Within optB86b-vdW, L12 scandium trialuminide is found to have a volume of 17 Å³/atom.
diopside (calcium magnesium metasilicate) was studied in RPBE, where its elastic constant C33 equals 238 GPa, its elastic constant C44 equals 68.4 GPa and its elastic constant C66 equals 53.0 GPa.
Measurements on PtTi (Pm-3m) find a volume of 16.26 Å³/atom (diffraction). B19 PtTi was studied in rev-vdW-DF2, where its volume equals 15 Å³/atom.
AlInP2 (I-42d) was studied in DFT-r2SCAN, where its formation energy equals -0.6 eV/atom.
Within revPBE, molybdenum tribromide (Pmmn) (remark: it relaxed far from the starting structure) is found to have a spin moment of Mo of 1.69 μB.
Within vdW-DF-cx, L21 TiCo2Si is found to have a volume of 12 Å³/atom.
Measurements on PtS (P42/mmc) find an optical gap of 0.8 eV (300 K, direct). Within DD-RSH-CAM with spin-orbit coupling, platinum(II) sulfide (P42/mmc) (on the r2SCAN structure) is found to have a theoretical least direct gap of 1.64 eV.
Measurements on Ga4SnSe7 (Pc) find a band gap of 2.55 eV. Within HSE06+D3, Ga4SnSe7 (Pc) (remark: D3 may have made this false) is found to have a theoretical band gap of 2.8 eV.
Experiment gives LiFePO4 (Pnma) a = 10.324, b = 6.006, c = 4.69 Å (293 K, diffraction, on the paper's own axes). lithium iron phosphate (Pnma) was studied in revPBE+D3 (remark: D3 may have made this false), where its lattice constant a equals 10.352 Å, its lattice constant b equals 6.006 Å and its lattice constant c equals 4.690 Å.
Within an optimally tuned hybrid with spin-orbit coupling, YNaTe4O10 (P42/nbc) (on the r2SCAN structure) is found to have a theoretical band gap of 5.4 eV.
Measurements on KN3 (I4/mcm) find a = 6.094, c = 7.056 Å (KHF2 type, tetragonal, X-ray diffraction). Within DFT (LDA), tetragonal KN3 (I4/mcm) is found to have a lattice constant a of 5.910 Å and a lattice constant c of 6.741 Å.
otavite (cadmium carbonate) was studied in DFT-r2SCAN, where its theoretical band gap equals 3.5 eV.